DFT results

According to GGA-PBEsol, trippkeite (copper(II) metaarsenite) has a spin moment of Cu of 0.61 μB. According to PBE+U, ilmenite iron(II) titanate (R-3) has an isotropic shear modulus of 57.0 GPa, an isotropic Young's modulus of 153 GPa and an isotropic Poisson's ratio of 0.343. Measurements on Ge (Fd-3m) find a zone-centre TO phonon of 302 cm⁻¹ (Raman scattering) and a zone-centre LO phonon of 301 cm⁻¹ (diamond, 298 K). At the BEEF-vdW level, diamond-cubic germanium (Fd-3m) shows a TO phonon at Γ of 270 cm⁻¹ and a LO phonon at Γ of 270 cm⁻¹. According to BLYP, NaCl-type lanthanum monosulfide (remark: without LO-TO splitting) has a highest zone-center phonon of 232 cm-1. In the lab, PdSe2 (Pbca) shows a highest zone-centre phonon of 271.5 cm⁻¹ (orthorhombic puckered pentagonal layered, 300 K, Raman). According to LDA, orthorhombic palladium diselenide (remark: without LO-TO splitting) has a highest zone-center phonon of 195 cm-1. Experimentally, Cs4Ge(P2Se6)2 (Pca21) has a = 14.327, b = 7.62, c = 24.63 Å (293 K, diffraction, on the paper's own axes). According to LDA, orthorhombic Cs4Ge(P2Se6)2 (Pca21) has a lattice constant a of 14.087 Å, a lattice constant b of 7.242 Å and a lattice constant c of 23.971 Å. In the lab, ScPd (Pm-3m) shows a formation enthalpy of -178.6 kJ/mol (powder, direct synthesis calorimetry). At the AM05 level, ScPd (Pm-3m) shows a formation energy of -0.87 eV/atom. As measured, Ca3Ga3TaSi2O14 (P321) has a C11 of 152 GPa (langasite type, single crystal, 298 K, resonance-antiresonance), a C12 of 75.2 GPa (impedance and pulse-echo) and a C13 of 85.5 GPa (impedance and pulse-echo). According to PBE+D3, langasite-type CTGS has an isotropic shear modulus of 36.4 GPa, an isotropic Young's modulus of 98.1 GPa, an isotropic Poisson's ratio of 0.345, an elastic constant C11 of 149 GPa, an elastic constant C12 of 73.3 GPa and an elastic constant C13 of 75.9 GPa. According to r²SCAN, monoclinic hexaindium heptasulfide (P21/m) has a formation energy of -0.71 eV/atom. As measured, Mg(OH)2 (P-3m1) has a formation enthalpy of -924.3 kJ/mol (at 298 K). According to r2SCAN0, brucite magnesium hydroxide (P-3m1) has a formation energy of -1.90 eV/atom. In experiments on Na (Im-3m), the bulk modulus is 6.8 GPa (300 K). At the optB88-vdW level, cubic sodium (Im-3m) shows a bulk modulus of 8 GPa. In experiments on Cu2CdGeS4 (Pmn21), the volume is 19.85 Å³/atom (diffraction). At the optB86b-vdW level, wurtzite-stannite Cu2CdGeS4 (Pmn21) shows a volume of 19.9 Å³/atom. Experimentally, VSi2 (P6422) has a longitudinal speed of sound of 8.76 km/s (by ultrasonic measurement), a transverse speed of sound of 5.535 km/s (ultrasonic) and a Debye temperature of 560 K (calorimetric). According to BEEF-vdW, C40 VSi2 (P6422) has a longitudinal speed of sound of 9.02 km/s, a transverse speed of sound of 5.69 km/s and a Debye temperature of 798 K. At the B3LYP level, rutile-type osmium dioxide (remark: in its own antiferromagnetic order) shows a magnetic moment of 0.00 μB/atom. In experiments on Cs3Cu2I5 (Pnma), the volume is 42.57 Å³/atom (diffraction). At the RPBE level, orthorhombic Cs3Cu2I5 (Pnma) (remark: it relaxed far from the starting structure) shows a volume of 52.9 Å³/atom. Experimentally, Cu12Sb4S13 (I-43m) has a = 10.34 Å (tetrahedrite). According to r2SCAN+D4, cubic Cu12Sb4S13 (I-43m) has a lattice constant a of 10.250 Å.